| formula | space group | case | theory | remark | result | expt. |
|---|---|---|---|---|---|---|
| Zn2SO4 | P2/c, #13 | - | DFT-PBE | - | energy of formation -1.14 eV per atom | - |
| Ge2ScSbTe5 | R3m, #160 | - | rev-vdW-DF2 | - | lowest optical phonon at the zone centre (negative if imaginary) 25.10 cm⁻¹ | - |
| TaSiC2 | P6_3mc, #186 | - | DFT-PBE | - | volume 12.4 Å³ per atom | - |
| Hg4S3Te | P-4m2, #115 | P-4m2 configuration | DFT (LDA) | - | volume 26.9 Å³ per atom | - |
| Hf2TiVO8 | P2, #3 | - | MACE-MPA-0 (machine-learned potential) | - | lowest optical phonon at the zone centre (negative if imaginary) -105.2 cm⁻¹ | - |
| InGa5Al2P8 | Cm, #8 | - | PBE+D4 | - | mean electron mass 0.14 electron masses | - |
| 2H-WSe2 | - | - | PBE+D3(BJ) | without LO-TO splitting | top optical phonon 306 cm⁻¹ | highest zone-centre phonon 310 cm⁻¹ (resonant Raman scattering) |
| WHf2SiO8 | Pm, #6 | - | DFT-r2SCAN | - | shortest distance from W to its first shell of neighbours 1.944 Å; longest distance from W to its first shell of neighbours 2.084 Å | - |
| Pb2HfTiO6 | P4mm, #99 | - | DFT-PBE | doubtful: it includes the strain energy of another functional's geometry | energy of formation -2.45 eV per atom | - |
| TaNbO5 | P2_1/m, #11 | at 4 gigapascals | DFT-PBEsol | - | mean electron mass 0.54 electron masses | - |
| CeLaOs4 | F-43m, #216 | - | PET-OMat-S (machine-learned potential) | - | volume 19.0 Å³ per atom | - |
| Mg3Al2O6 | R3m, #160 | - | r2SCAN+D4 | doubtful | hole mass (harmonic mean over directions) 2.841 m_e | - |
| InAlO3 | R32 | - | SevenNet-0 (machine-learned potential) | - | elastic constant C44 68.55 GPa | - |
| WMoS2Se2 | P-6m2, #187 | biaxial ε_∥ = +0.5%, (0001) plane | PBE+D3(BJ) | - | lattice constant a 3.230 Å; lattice constant c 12.40 Å; density 7.441 g/cm³; mean distance to the nearest neighbour 2.472 Å; shortest distance from Se to its first shell of neighbours 2.526 Å; longest distance from Se to its first shell of neighbours 2.526 Å | - |
| WO3 | P4/ncc | at 8 GPa | DFT-r2SCAN | - | calculated band gap 1.66 eV | WO3 (monoclinic, P21/c) at ambient pressure: band gap 2.8 eV |
| SnSi5C6 | P3m1 | - | PET-MAD-S 1.6 (machine-learned potential) | - | shear modulus (Hill average) 150.7 GPa; Young's modulus (Hill average) 359.8 GPa; elastic constant C11 414.1 GPa; elastic constant C12 105.0 GPa; elastic constant C13 61.06 GPa; elastic constant C33 479.1 GPa | - |
| TiSi2O6 | C222, #21 | uniaxially strained by -2% along [100] | PET-OMat-S+D3(BJ) (machine-learned potential) | - | energy relative to the unstrained cell 1.918 meV/atom; uniaxial stress, positive in tension -1.832 GPa | - |
| Mo2S3Se | P3m1, #156 | uniaxially strained by -1% along [0001] | PBE+D3(BJ) | - | volume 17.7 Å³ per atom | - |
| Mn2Ni2Ir2O9 | P-3c1, #165 | - | DFT-r2SCAN | - | net moment 0.67 μB per atom | - |
| MgZnO2 | C2/m, #12 | - | DFT-r2SCAN | - | static permittivity 15.5 | - |
| Rb6TiVO7 | Pc, #7 | - | PBE+U | - | lattice constant a 6.947 Å; lattice constant b 9.657 Å; lattice constant c 11.88 Å; β of the conventional cell 124.0 ° | - |
| SiGe | R3m, #160 | - | DFT-PBEsol | - | calculated smallest direct gap 0.412 eV | - |
| InGaN2 | R3m, #160 | biaxial ε_∥ = -3.6%, (0001) plane | GFN1-xTB (tight binding) | - | volume 14.3 Å³ per atom | - |
| W3MoSe8 | P-6m2, #187 | biaxial ε_∥ = -1%, (0001) plane | DFT-PBEsol | - | hole mass (harmonic mean over directions) 0.931 m_e | - |
| GaAlNP | Cm, #8 | biaxial ε_∥ = +0.8%, (001) plane | DFT-r2SCAN | - | energy relative to the unstrained cell 1.281 meV/atom; mean in-plane stress, positive in tension 1.744 GPa | - |
| NbTi3O8 | P2/m | - | DFT-PBE | - | lattice constant a 4.707 Å; lattice constant b 2.983 Å; lattice constant c 9.419 Å; density 4.577 g/cm³; mean distance to the nearest neighbour 1.984 Å; β of the conventional cell 90.57 ° | - |
| TiSn2Se6 | - | sheet, -1.5% uniaxial strain along the shortest lattice vector | LAK | doubtful: the result may owe much to the strain of another method's geometry | ionization potential 5.74 eV | - |
| LiAlPI | P6_3mc, #186 | biaxial ε_∥ = +1%, (0001) plane | DFT-PBEsol | - | lattice constant a 4.293 Å; lattice constant c 13.13 Å; density 3.039 g/cm³; mean distance to the nearest neighbour 2.431 Å; shortest distance from Li to its first shell of neighbours 2.483 Å; longest distance from Li to its first shell of neighbours 2.483 Å | - |
| Al2Cu | P-3m1, #164 | biaxial ε_∥ = +1.5%, (11-20) plane | DFT-PBEsol | - | density of states within about 0.2 eV of the Fermi level 0.245 states/eV per atom; mean Fermi velocity 10.20 10⁵ m/s; energy relative to the unstrained cell 3.644 meV/atom; mean in-plane stress, positive in tension 2.871 GPa | - |
| In3GaAs4 | P-43m, #215 | - | DFT-PBE | doubtful | lowest optical phonon at the zone centre (negative if imaginary) 53.03 cm⁻¹ | - |
| KLaZr2O6 | Pmm2 | - | DFT-PBE | - | mean electron mass 0.65 electron masses | - |
| Ge7Si3 | R3m, #160 | - | DFT-r2SCAN | - | hole mass (harmonic mean over directions) 0.121 m_e | - |